r2SCAN run on LaPdCuGa2 (P4/nmm) finished: ΔHf = -0.7 eV/atom
r2SCAN+rVV10 run on monoclinic TaTeS (No. 11) finished: ΔHf = -0.8 eV/atom
r2SCAN run on ilmenite-type LN finished: ΔHf = -2.8 eV/atom; vs experiment: LiNbO3 (rhombohedral, R3c): formation enthalpy -1342 kJ/mol (powder, 298 K, oxide melt solution calorimetry with thermochemical cycle)
r2SCAN+rVV10 run on monoclinic Sr2CdWO6 (No. 14) finished: ΔHf = -2.7 eV/atom
r2SCAN+D3 run on orthorhombic holmium tritelluride (No. 63) finished: ΔHf = -1.1 eV/atom
r2SCAN run on Y7Zr8IrN16 (P-1) finished: ΔHf = -1.8 eV/atom
HSE06+D3 run on orthorhombic AgInTeSe (No. 24) finished: ΔHf = -0.4 eV/atom
r2SCAN run on monoclinic EuGd2BeO5 (No. 14) finished: ΔHf = -3.4 eV/atom